{"compound": "L10 PdPt", "space_group": "P4/mmm", "system": "-0.75% biaxial strain in the (001) plane", "method": "EAM (force field)", "volume [Å³ per atom]": 14.7}
{"compound": "Ta5NbN6", "space_group": "P-62m", "method": "DFT-PBEsol", "volume [Å³ per atom]": 11.2}
{"compound": "HLiO7P2Zn", "space_group": "P-1", "method": "PBE+D3", "remark": "doubtful", "hole mass (harmonic mean over directions) [m_e]": 5.360}
{"compound": "ordered ZrS1.25Se0.75", "system": "atomically thin sheet, +1.6% biaxial strain in its plane", "method": "RPBE", "ionization potential [eV]": 5.90}
{"compound": "ordered Zn0.5Hg0.5Se0.5Te0.5", "space_group": "Pmm2", "system": "-1% biaxial strain in the (100) plane", "method": "SevenNet-0 (machine-learned potential)", "volume [Å³ per atom]": 29.8}
{"compound": "InO6RbZr2", "space_group": "I-42m", "system": "at 4 GPa", "method": "revPBE", "volume [Å³ per atom]": 13.7}
{"compound": "ordered Mg0.4Cd0.2Hg0.4Se", "space_group": "I-4m2", "system": "on the lattice of Mg2CdHg2S5", "method": "B3LYP", "calculated smallest direct gap [eV]": 2.064}
{"compound": "AlBGa2N4", "space_group": "P3m1", "method": "DFT-PBE", "calculated smallest direct gap [eV]": 3.080}
{"compound": "GaSn11", "space_group": "Cm", "method": "MACE-MPA-0 (machine-learned potential)", "formation energy [eV per atom]": 0.03}
{"compound": "ordered Mg0.25Cd0.5Zn0.25Se", "space_group": "I-4", "system": "-2.4% biaxial strain in the (001) plane", "method": "WC", "hole mass (harmonic mean over directions) [m_e]": 0.256}
{"compound": "anti-K2NiF4-type As2Ca4O", "method": "r²SCAN+D3(BJ)", "volume [Å³ per atom]": 22.3}
{"compound": "NiAs-type TiAs", "space_group": "P63/mmc", "system": "+0.8% biaxial strain in the (0001) plane", "method": "DFT-r2SCAN", "strain normal to the (0001) plane [%]": -0.744}
{"compound": "Al3Te4", "space_group": "Fd-3m", "method": "PBE+D3(BJ)", "remark": "doubtful: it includes the strain energy of another functional's geometry", "formation energy [eV per atom]": -0.29}
{"compound": "S3SiZn", "space_group": "R3c", "system": "+1% uniaxial strain along [0001]", "method": "DFT-PBE", "energy relative to the unstrained cell [meV/atom]": 0.512, "uniaxial stress, positive in tension [GPa]": 1.156}
{"compound": "orthorhombic Ba2SiO4", "space_group": "Pnma", "system": "-0.75% biaxial strain in the (010) plane", "lab value": "unstrained Ba2SiO4 (Pnma): volume = 15.84 Å³/atom (diffraction)", "method": "DFT-PBEsol", "volume [Å³ per atom]": 15.5}
{"compound": "BaPbZrSnO6", "space_group": "P4mm", "method": "DFT-PBE", "density [g/cm³]": 7.337, "mean distance to the nearest neighbour [Å]": 2.215, "lattice constant a [Å]": 4.197, "lattice constant c [Å]": 8.359, "mean distance from the Sn site to its first shell of neighbours [Å]": 2.038}
{"compound": "ordered In0.5Ga0.5N", "space_group": "P3m1", "system": "P3m1 order with 38% unlike pairs", "lab value": "In0.5Ga0.5N (alloy, wurtzite, P63mc): band gap = 1.75 eV (film, 295 K, optical absorption)", "method": "HSE06@PBE", "calculated band gap [eV]": 1.34}
{"compound": "GeSi5", "space_group": "I-4m2", "method": "DFT (LDA)", "formation energy [eV per atom]": 0.01}
{"compound": "hcp elemental ruthenium", "space_group": "P6_3/mmc", "system": "+0.75% biaxial strain in the (0001) plane", "lab value": "unstrained Ru (P63/mmc): volume = 13.55 Å³/atom (diffraction)", "method": "GFN1-xTB (tight binding)", "volume [Å³ per atom]": 14.2}
{"compound": "CSiSnTa", "space_group": "Pmm2", "system": "-1.5% uniaxial strain along [001]", "method": "DFT-PBE", "remark": "doubtful", "mean Fermi velocity [10⁵ m/s]": 2.934}
{"compound": "ordered Mo0.5W0.5Co2", "space_group": "F-43m", "method": "MACE-MPA-0 (machine-learned potential)", "remark": "without LO-TO splitting", "highest zone-center phonon frequency [cm⁻¹]": 325}
{"compound": "rock-salt hafnium(III) nitride", "space_group": "Fm-3m", "lab value": "bulk modulus = 260 GPa", "method": "optB88-vdW", "bulk modulus [GPa]": 272}
{"compound": "SnGeSe2", "system": "sheet, +1.6% uniaxial strain in its plane, at right angles to a shortest lattice vector", "method": "DFT-PBEsol", "remark": "without LO-TO splitting", "highest zone-center phonon frequency [cm⁻¹]": 224}
{"compound": "CoGePd3Si3", "space_group": "Pm", "method": "DFT-PBEsol", "shortest distance from Ge to its first shell of neighbours [Å]": 2.385, "longest distance from Ge to its first shell of neighbours [Å]": 2.543}